Calculated properties

Q: What does an independent-particle absorption spectrum (r2SCAN, shifted to HSE06's gap) give for Ca₂Ti₃O₈ [C2/m, #12] (gap: HSE06, wavelength: 589, thickness: 500)?
A: The calculated absorption onset relative to the band gap is 0.24 eV, the 589 nm refractive index is 2.12 and the 589 nm birefringence is 0.139.

Q: What does r2SCAN give for Sc₄Pt₃Ga [Im3̄m, #229]?
A: The calculated energy band gap is 0.00 eV.

Task: estimate the a fit to the RPA's screening (on r2SCAN's bands) result for AlSiO₃ [P3̄1m, #162].
Answer: screening parameter 1.43 Å⁻¹

Task: estimate the r2SCAN result for NaO [Pm-3m].
Answer: spin polarization of the current (negative for minority spin) -100 %, smallest principal value of the plasma frequency tensor 4.82 eV, maximum plasma frequency over all directions 4.82 eV, resistivity scaling figure of merit ρ0 × λ 11.1 10⁻¹⁶ Ω m², ρλ figure of merit along the optimum axis 11.1 10⁻¹⁶ Ω m² and highest ρλ among the transport axes 11.1 10⁻¹⁶ Ω m²

Experimentally, Ag2CrO4 (Pnma) has a volume of 13.99 Å³/atom (diffraction).
Task: estimate the r2SCAN+rVV10 result for orthorhombic Ag₂CrO₄.
Answer: atomic volume 13.4 Å³ per atom

Task: estimate the r2SCAN result for Ti₅Ga₃O(101̄2) surface [P6₃/mcm, #193].
Answer: specific surface energy 1.88 J m-2

Task: estimate the BSE on r2SCAN result for CsLa₂AgS₄ [Cmcm, #63] (element: S, site: S1).
Answer: Bethe-Salpeter exciton binding energy Eb of the first S 1s absorption peak -0.9 eV and S K-edge linear dichroism 0.17 Mb

Q: What does r2SCAN+rVV10 give for KIn₂Se₂ [R3̄m, #166] (NM calculation)?
A: The theoretical density is 5.12 g/cm³, the E_coh is 3.19 eV per atom and the N(EF) is 0.19 per eV per atom.

Task: estimate the HSE06 result for ZnAlPS [Pmn2₁, #31].
Answer: calculated direct gap Eg^dir 2.96 eV, theoretical density 3.19 g/cm³ and energy above the lowest-energy combination of other phases -2 meV atom⁻¹

Q: What does r2SCAN give for HfZrCu2Ga2 [Pmc21]?
A: The atomic volume is 16.1 Å³ per atom.

Q: What does harmonic phonons in HSE06 (as a correction to r2SCAN's) give for hexagonal Li₂O₂ [P6₃/mmc, #194]?
A: The rms vibrational amplitude of lithium along a single axis at 298 K with the HSE06 hybrid functional is 0.111 Å and the average vibrational frequency of Li (HSE06) is 402 cm⁻¹.

Task: estimate the r2SCAN+rVV10 result for HgIn₄As₄Se [R3m, #160].
Answer: atomic volume 28.3 Å³ per atom

Task: estimate the MPB, on r2SCAN with the gap of HSE06 result for Ru₂Ge₃ [Pbcn, #60] (remark: the shortest wavelength that was tried).
Answer: min. wavelength for anomalous dispersion (negative β2) in a waveguide 1584 nm

Task: estimate the phonons at Γ and the response to a field (r2SCAN) result for AgGaGe2Se6 [Cc].
Answer: ε_static as supplied to AMSET 9.8 and effective polar optical phonon energy 12 meV

Task: estimate the r2SCAN result for monoclinic double perovskite Sr₂DyTaO₆ (gap: HSE06, wavelength: 470, thickness: 500) (remark: 4f levels left out).
Answer: calculated Kane energy EP of the lowest direct interband transition 0.23 eV

Q: What does Slack's formula on r2SCAN's elastic constants give for Na₅BiO₅ [C2/m, #12]?
A: The κL (Slack, 300 K) is 7.1 W m⁻¹ K⁻¹.

Task: estimate the G0W0@r2SCAN result for InNb2O6 [C2/m].
Answer: band narrowing at EF from r2SCAN to G0W0 -10 %, occupied quasiparticle bandwidth from one-shot GW on r2SCAN 0.70 eV and Z(EF) from r2SCAN-based G0W0 0.579

Q: What does r2SCAN give for ThTl₃ [Pm3̄m, #221]?
A: The shear modulus is 27 GPa and the Young's modulus (Y) is 71 GPa.

Q: What does r2SCANh give for NdAgTe2 [P-421m] (remark: 4f moments left out)?
A: The net magnetization is 0.00 μB per atom.

Task: estimate the r2SCAN result for BiTa₇O₁₉ [P6̄c2, #188].
Answer: MFP below which phonons contribute 50% of κ_lat at 300 K (r²SCAN, BTE) 2.8 nm and four-phonon contribution to the total scattering rate of heat-carrying phonons at 300 K (BTE, r2SCAN) 18.4 %

Task: estimate the r2SCAN+U result for Mg₃₀CdCoO₃₂ [P4/mmm, #123] (remark: the magnetic order is undecided).
Answer: net magnetization 0.05 μB per atom

Task: estimate the r2SCAN+rVV10 result for CuMgGaTe3 [C2221].
Answer: bulk modulus 50 GPa

Q: What does r2SCAN give for Sc₄ZrO(211̄) surface [C2/c, #15]?
A: The work function is 3.11 eV.

Task: estimate the HSE06 result for NaTlNiF₆ [P3̄1c, #163].
Answer: calculated direct gap Eg^dir 4.06 eV, theoretical density 5.16 g/cm³ and energy above the lowest-energy combination of other phases 15 meV atom⁻¹